Simulation summary

## α-SnSe
r2SCANh results
calculated minimum direct energy gap: 1.557 eV
measured: smallest direct gap 1.3 eV (bulk)

## Co2NiGa (P4/mmm), at the lattice parameters of Pt2NiGa
r2SCAN+SOC results
net magnetization: 0.96 μB/atom

## CsBH2F2 (Imm2)
SevenNet-l3i5 (machine-learned potential) results
volume: 18.5 Å^3/atom

## Ga3AlN2Sb2 (Pm)
DFT-PBEsol results
volume: 18.1 Å^3/atom

## InAl4N2As3 (I-4m2)
DFT-PBEsol results
elastic modulus C33: 101.4 GPa
elastic modulus C44: 44.90 GPa
isotropic Poisson ratio (VRH): 0.341
estimated Vickers hardness (empirical correlation): 5.129 GPa
polycrystalline P-wave velocity: 5.594 km s⁻¹
polycrystalline shear wave velocity: 2.749 km s⁻¹

## ScTa2Ga4 (I4/mmm)
DFT-PBEsol results
mean density of states in a window of roughly ±0.2 eV centred on EF: 0.389 states/eV per atom

## Pb2SiO4 (Pnma)
DFT-PBEsol results
calculated minimum direct energy gap: 3.148 eV

## Zr4GeC2Se (P-6m2)
DFT-r2SCAN results
calculated band-gap energy: 0.00 eV

## YbNiAs (P-62m), at 6 GPa
DFT-PBEsol results
remark: 4f levels left out
calculated band-gap energy: 0.00 eV

## TaNb2Mo8 (C2/m), +2% biaxial strain in the (001) plane, other dimensions held
r2SCAN+SOC results
mean density of states in a window of roughly ±0.4 eV centred on EF: 0.508 states/eV per atom

## K4HClBr2 (P2/m)
DFT-PBEsol results
shear modulus (VRH average): 8.63 GPa
Young's modulus (Voigt–Reuss–Hill average): 21.83 GPa
isotropic Poisson ratio (VRH): 0.265
polycrystalline P-wave velocity: 3.390 km s⁻¹
polycrystalline shear wave velocity: 1.918 km s⁻¹

## PdS (P6_3/mmc)
DFT (LDA) results
remark: doubtful
average vF: 3.625 10⁵ m/s

## LaNa3Te3 (R-3)
DFT-HSE06 results
onset energy of strong light absorption (abs. coeff. 10/μm): 3.327 eV
R(589 nm): 17.78 %
n at 589 nm: 2.458
extinction coefficient κ (λ = 589 nm): 0.000
n at 193 nm: 1.516
extinction coefficient κ (λ = 193 nm): 1.916

## BaCaSnBiO6 (F-43m)
TPSS results
volume: 15.2 Å^3/atom

## Ca2Cu2Cr2TeS5 (Pm)
DFT-r2SCAN results
net magnetization: 0.50 μB/atom

## CaIrO3-type Fe2O3, (010)-plane biaxial strain: -1.2%
DFT-PBEsol results
calculated band-gap energy: 0.00 eV
measured: unstrained Fe2O3 (R-3c): band gap 2.1 eV (300 K)

## Ca6In2O (Fm-3m), (110)-plane biaxial strain: -1%
HSE03 results
mean density of states in a window of roughly ±0.2 eV centred on EF: 0.925 states/eV per atom
energy difference ΔE with respect to the unstrained lattice: 1.349 meV/atom
mean biaxial stress (tension positive): -0.767 GPa

## RhCo3Ni2Cu6 (I4/mmm)
DFT-r2SCAN results
remark: without LO-TO splitting
top zone-centre optical mode: 266 1/cm

## FePd2Ni (P2/m)
MN15-L results
net magnetization: 1.16 μB/atom

## Hf3Pt2NiSi3 (Imm2)
PET-OMat-S (machine-learned potential) results
minimum optical phonon frequency ω_min at the Γ point (imaginary modes negative): 87.44 1/cm

## MnGeO2 (Cmc2_1), (010)-plane biaxial strain: -2%
r2SCAN+rVV10 results
calculated minimum direct energy gap: 1.695 eV

## HfTa (Pm-3m), (001)-plane biaxial strain: -1.5%
PET-OMAD-S (machine-learned potential) results
minimum optical phonon frequency ω_min at the Γ point (imaginary modes negative): 139.3 1/cm

## Pb2ErNbO6 (Fm-3m)
DFT-PBEsol results
mean density of states in a window of roughly ±0.2 eV centred on EF: 1.050 states/eV per atom
spin polarization near the Fermi level: -100 %
max. atomic spin moment ms: 2.852 μB

## C6H4N2O (P2_1/c), pressure: 0.5 GPa
HSE06+D3 results
volume: 10.1 Å^3/atom
measured: C6H4N2O (P21/c) at ambient pressure: volume 10.66 Å³/atom (295 K, diffraction)

## PdNiSn4 (P4/mmm), +2.25% strain along [001], no Poisson relaxation
DFT-r2SCAN results
mean NN distance: 2.751 Å
smallest first-neighbour distance of tin: 2.738 Å
maximum distance from Sn to its first-shell neighbors: 3.413 Å

## Sc4Ir3 (R-3m)
AM05 results
mean density of states in a window of roughly ±0.2 eV centred on EF: 0.593 states/eV per atom

## galena (PbS), (110)-plane biaxial strain: +1%
DFT-PBEsol results
volume: 26.0 Å^3/atom
measured: unstrained PbS (Fm-3m): volume 25.91 Å³/atom (150 K, diffraction)

## SrPb4Se4S (Immm), -3% biaxial strain in the (100) plane
DFT-r2SCAN results
calculated band-gap energy: 0.83 eV

## TiPd (P4/nmm)
PBEsol+DMFT results
calculated band-gap energy: 0.00 eV

## Al5MoRh4 (P4/mmm)
DFT-PBEsol results
incompressibility: 204 GPa

## PbRuO3 (P2_1/m)
DFT-PBEsol results
shear modulus (VRH average): 37.87 GPa
Young's modulus (Voigt–Reuss–Hill average): 99.87 GPa
isotropic Poisson ratio (VRH): 0.319
polycrystalline P-wave velocity: 3.962 km s⁻¹
polycrystalline shear wave velocity: 2.045 km s⁻¹

## chalcopyrite AgGaS2
DFT-PBEsol results
calculated minimum direct energy gap: 0.831 eV
measured: band gap 2.75 eV (298 K)